Within r²SCAN, LiNiF<sub>3</sub> (R-3c) is found to have a volume of 10.3 Å³ per atom.

Within r²SCAN, ZnPt<sub>3</sub>O<sub>7</sub> (Pnma) is found to have a volume of 12.5 Å³ per atom.

Within r2SCAN+U, LiNi<sub>4</sub>O<sub>5</sub> (C2/m) is found to have a volume of 8.9 Å³ per atom.

Within r²SCAN, InSn<sub>2</sub>SbO<sub>8</sub> (C2/m) is found to have a volume of 12.2 Å³ per atom.

Within r2SCAN+rVV10, Cu<sub>3</sub>GeS<sub>4</sub> (P-43m) is found to have a volume of 20.1 Å³ per atom. Experiment gives Cu3GeS4 (C2/c) a volume of 28.57 Å³/atom (296 K, diffraction).

Within r2SCAN+rVV10, Au<sub>2</sub>InAlTe<sub>4</sub> (I-4) is found to have a volume of 31.1 Å³ per atom.

AuGaO<sub>2</sub> (R-3m) was studied in r²SCAN, where its volume equals 12.0 Å³ per atom.

Within r2SCAN+rVV10, CaP<sub>3</sub>NOF<sub>18</sub> (P3) is found to have a volume of 13.1 Å³ per atom.

ZnBe<sub>3</sub>Se<sub>4</sub> (I-42m) was studied in r2SCAN+rVV10, where its volume equals 18.3 Å³ per atom.

AuGaTe<sub>2</sub> (I-42d) was studied in HSE06+D3, where its volume equals 28.6 Å³ per atom.

IrBe<sub>2</sub> (I4/mmm) was studied in rev-vdW-DF2, where its volume equals 10.1 Å³ per atom.

BaReOs<sub>3</sub>Si<sub>4</sub> (P2<sub>1</sub>/m) was studied in r²SCAN, where its volume equals 16.5 Å³ per atom.

Within r2SCAN+rVV10, Cs<sub>2</sub>Rb<sub>2</sub>Te<sub>3</sub>S<sub>3</sub> (P1) is found to have a volume of 36.1 Å³ per atom.

Ni<sub>3</sub>PdSi<sub>4</sub> (Pm) was studied in r²SCAN, where its volume equals 12.7 Å³ per atom.

Within r²SCAN, TaWC2 (P4/mmm) is found to have a volume of 10.7 Å³ per atom.

Within r2SCAN+rVV10, NaLi<sub>2</sub>Bi (Fm-3m) is found to have a volume of 20.8 Å³ per atom.